Computed values

Y<sub>2</sub>CF<sub>2</sub> (space group P-3m1) by PBEsol => mean atomic volume 14.4 Å^3/atom
SrFeCoSi<sub>2</sub> (space group I-4m2), +1.5% isotropic strain within the (001) plane by HISS => mean atomic volume 17.0 Å^3/atom
Sc<sub>4</sub>Ni<sub>3</sub>PtSb<sub>4</sub> (space group P-43m) by r²SCAN => mean atomic volume 19.5 Å^3/atom
SiO2 (space group C2) by CHGNet 0.3.0 (machine-learned potential) => mean atomic volume 17.5 Å^3/atom; vs experiment: SiO2 (P3221): volume = 12.55 Å³/atom (diffraction)
AuC2N3 (space group Cmcm), +2.4% biaxial strain in the (001) plane by r2SCAN+D3(BJ) => mean atomic volume 14.3 Å^3/atom
Ca<sub>4</sub>Sc<sub>6</sub>O<sub>13</sub> (space group I-43m) by rigid-ion Morse (force field) => mean atomic volume 18.9 Å^3/atom
CaRuCoSi2 (space group I-4m2) by HSE06 => mean atomic volume 15.8 Å^3/atom
RbCa<sub>2</sub>Cl<sub>5</sub> (space group Immm), under 4.5 GPa pressure by PBEsol => mean atomic volume 23.2 Å^3/atom
ScVSi (space group P4/nmm) by optB88-vdW => mean atomic volume 16.5 Å^3/atom
Al<sub>5</sub>As<sub>3</sub>P<sub>2</sub> (space group R3m) by PBE0 => mean atomic volume 21.9 Å^3/atom
Zr<sub>2</sub>ZnAgIn<sub>2</sub> (space group P-6m2) by PET-MAD-S 1.6 (machine-learned potential) => mean atomic volume 20.0 Å^3/atom
Ga<sub>2</sub>TeS (space group C2/m) by r2SCAN+D3(BJ) => mean atomic volume 26.6 Å^3/atom
Mg<sub>2</sub>CuAlSe<sub>4</sub> (space group I-42m), -1.5% isotropic strain within the (100) plane by PBEsol => mean atomic volume 23.4 Å^3/atom
scandium orthotantalate (space group I-4m2), -1.5% axial strain in the [001] direction by r²SCAN => mean atomic volume 13.1 Å^3/atom
CdHgSnSiBi<sub>4</sub> (space group I-4) by LDA => mean atomic volume 34.1 Å^3/atom
Bi<sub>2</sub>TiO<sub>5</sub> (space group Cmc2<sub>1</sub>) by LDA => mean atomic volume 14.8 Å^3/atom
wurtzite AlP (space group P63mc) by r²SCAN => mean atomic volume 20.5 Å^3/atom
Pb<sub>4</sub>Ta<sub>2</sub>O<sub>9</sub> (space group P6<sub>3</sub>/m) by HSE06 => mean atomic volume 16.3 Å^3/atom
Ti3InB4 (space group Pmmm) by PBEsol => mean atomic volume 10.8 Å^3/atom
Ba<sub>3</sub>Cu<sub>2</sub>AgO<sub>6</sub> (space group C2/m) by HSE06 => mean atomic volume 15.7 Å^3/atom
h-BN (space group P63/mmc) by rVV10 => mean atomic volume 9.1 Å^3/atom; vs experiment: volume = 9.04 Å³/atom (diffraction)
La<sub>2</sub>Ag<sub>2</sub>ZnHgGa<sub>4</sub> (space group C222) by HSE06 => mean atomic volume 21.2 Å^3/atom
Cs2Hg3Hf2S8 (space group P-1) by HSE12s => mean atomic volume 31.1 Å^3/atom
SrAlPt2Sn (space group I-4m2) by SCAN => mean atomic volume 21.0 Å^3/atom
PtNiSi (space group P3m1), +1.2% axial strain in the [1-100] direction by r²SCAN => mean atomic volume 13.5 Å^3/atom
LaAgPt<sub>2</sub>In<sub>2</sub> (space group Cccm) by r2SCAN+SOC => mean atomic volume 21.3 Å^3/atom
CuCo<sub>2</sub>Al<sub>3</sub> (space group P4/mmm) by WC => mean atomic volume 11.9 Å^3/atom
HgMg<sub>3</sub>Se<sub>4</sub> (space group P-43m) by PBEsol => mean atomic volume 26.8 Å^3/atom
L12 ZrRh<sub>3</sub>, +2.4% isotropic strain within the (111) plane by r2SCAN-L => mean atomic volume 16.0 Å^3/atom; vs experiment: unstrained ZrRh3 (Pm-3m): volume = 14.68 Å³/atom (diffraction)
Sb<sub>4</sub>BNAs<sub>4</sub> (space group I-4) by HSE06 => mean atomic volume 22.1 Å^3/atom
Sc<sub>2</sub>Rh<sub>4</sub>Cu<sub>2</sub>B (space group I4/mmm) by PBEsol => mean atomic volume 13.4 Å^3/atom
Ba<sub>2</sub>Rh (space group Fm-3m) by PBEsol => mean atomic volume 33.3 Å^3/atom